Calculated properties

At the GGA-PBEsol level, hafnium carbide (HfC) (space group Fm$\bar{3}$m, no. 225) (lattice parameters set to NbC values) shows a density of states within about 0.2 eV of the Fermi level of 0.137 states/eV per atom.

At the GGA-PBEsol level, NaLiAu$_2$Ge$_2$ (space group Imm2, no. 44) (biaxially strained by +0.8% in the (100) plane) shows a volume of 18.9 Å³ per atom.

At the GGA-PBEsol level, BaCr$_2$SnO$_6$ (space group P4/mmm, no. 123) shows a net magnetic moment of 0.40 μB per atom.

According to GGA-PBEsol, Ca$_4$As$_2$S (space group P3m1, no. 156) (remark: without LO-TO splitting) has a highest zone-center phonon frequency of 308 cm⁻¹.

According to GGA-PBE, ScSb$_3$Se$_3$Te$_3$ (space group Cm, no. 8) (pressurized to 1 GPa) has a volume of 30.3 Å³ per atom.

At the GGA-PBEsol level, ZrTi$_3$Si$_2$Ge$_2$ (space group Pmmm, no. 47) shows a formation energy of -0.56 eV per atom.

At the r²SCAN level, BaSrRu$_2$O$_6$ (space group Imm2, no. 44) (biaxially strained by -2% in the (001) plane) shows a net magnetic moment of 0.40 μB per atom.

At the GGA-PBE level, brunogeierite (GeFe$_2$O$_4$) (under uniaxial strain of +0.8% in the [111] direction) shows a lattice constant a of 8.458 Å, a density of 5.453 g/cm³, a mean distance to the nearest neighbour of 1.897 Å, a shortest distance from O to its first shell of neighbours of 1.804 Å, a longest distance from O to its first shell of neighbours of 1.804 Å and a mean transverse strain of -0.314 %. Experiment gives unstrained GeFe2O4 (spinel, Fd-3m) a = 8.411 Å (normal spinel) and a density of 5.55 g/cm³.

At the PBE+D3(BJ) level, HfZrS$_2$Se$_2$ (space group P$\bar{3}$m1, no. 164) (uniaxial [1$\bar{1}$00] strain of +3%, laterally clamped) shows a lowest optical phonon at the zone centre (negative if imaginary) of 26.58 cm⁻¹.

According to DFT-LDA, Li$_2$NaAs (space group Fm$\bar{3}$m, no. 225) has a lattice constant a of 6.270 Å, a density of 3.012 g/cm³ and a mean distance to the nearest neighbour of 2.715 Å.

At the r²SCAN level, HgZn$_3$S$_4$ (space group P3m1, no. 156) (+1.5% biaxial strain in (0001), no Poisson relaxation) shows a hole mass (harmonic mean over directions) of 0.456 m_e.

At the GGA-PBEsol level, LiHfZr$_2$ (space group Pmm2, no. 25) (under uniaxial strain of -1.5% in the [001] direction) shows a longest distance from Li to its first shell of neighbours of 3.176 Å and a mean transverse strain of 0.489 %.

At the GGA-PBEsol level, Al2PAs (space group R3m) shows a hole mass (harmonic mean over directions) of 0.278 m_e.

At the PET-MAD-S 1.6 (machine-learned potential) level, Rb$_2$NaBiCl$_6$ (space group P4/mmm, no. 123) shows a shear modulus (Hill average) of 9.43 GPa, a Young's modulus (Hill average) of 24.70 GPa, an elastic constant C11 of 59.38 GPa, an elastic constant C12 of 10.43 GPa, an elastic constant C13 of 7.41 GPa and an elastic constant C33 of 33.39 GPa.

According to GGA-PBE, a sheet of Pb$_2$SSe has a lattice constant a of 4.329 Å, a lattice constant b of 4.374 Å, a mean distance to the nearest neighbour of 2.761 Å, a height between the outermost atoms of 2.812 Å, a shortest distance from S to its first shell of neighbours of 2.703 Å and a longest distance from S to its first shell of neighbours of 3.251 Å.

According to GGA-PBEsol, GaInBN$_3$ (space group P3m1, no. 156) has a mean electron effective mass of 0.17 electron masses.

At the r²SCAN level, PtSn$_4$ (space group Ccce, no. 68) shows a density of states within about 0.2 eV of the Fermi level of 0.284 states/eV per atom.

According to GLLB-SC, alpha-alumina (biaxially strained by -1.2% in the (0001) plane) has a mean electron effective mass of 0.42 electron masses.

At the MACE-MPA-0 (machine-learned potential) level, MnCoPdNi (space group Pmmm, no. 47) (biaxially strained by +0.5% in the (001) plane) shows an energy relative to the unstrained cell of 0.399 meV/atom and a mean in-plane stress, positive in tension of 0.985 GPa.

According to PET-OMat-S (machine-learned potential), Ag$_2$CuSn (space group P3m1, no. 156) has a volume of 18.6 Å³ per atom.

At the PBE+D3(BJ) level, rhombohedral bismuth selenide (space group R$\bar{3}$m, no. 166) shows a volume of 28.2 Å³ per atom. In the lab, Bi2Se3 (R-3m) shows a volume of 28.38 Å³/atom (diffraction).

According to r²SCAN, β-HGaO$_2$ has a lattice constant a of 2.966 Å, a lattice constant b of 4.338 Å, a lattice constant c of 4.906 Å, a density of 5.406 g/cm³, a mean distance to the nearest neighbour of 1.380 Å and a shortest distance from Ga to another atom of 1.942 Å. When HGaO2 (phase not stated) is measured, the density is 5.23 g/cm³ (orthorhombic).

At the PET-OMat-S (machine-learned potential) level, CoNi$_4$Si$_{10}$ (space group I4/mmm, no. 139) (biaxially strained by -1% in the (001) plane) shows a volume of 13.1 Å³ per atom.

At the GGA-PBEsol level, SrTiO3 (space group P4mm) shows a volume of 11.9 Å³ per atom. In experiments on SrTiO3 (Pm-3m), the volume is 11.85 Å³/atom (diffraction).